First-principles data

Formula & Symmetry & Functional & Mean atomic volume [A^3/atom] & measured \\
\hline
cubic Bi$_{4}$Gd$_{3}$Ni$_{3}$ & I$\bar{4}$3d & r2SCAN & 23 & - \\
tetragonal B$_{2}$CoFe$_{4}$P & I4/mcm & r2SCAN & 9 & - \\
monoclinic ClMoO$_{4}$Tm & C2/m & r2SCAN & 17 & - \\
tetragonal BCsF$_{4}$ & I4$_{1}$/amd & r²SCAN0 & 17 & BCsF4 (Pnma): volume 18.12 Å³/atom (diffraction) \\